Crystal & Symmetry & Case & Method & Volume [Å³ per atom] & measured \\
\hline
PbF4 & I4/mmm & no spin & r2SCAN meta-GGA & 14.7 & PbF4 (I4/mmm): volume 14.48 Å³/atom (diffraction) \\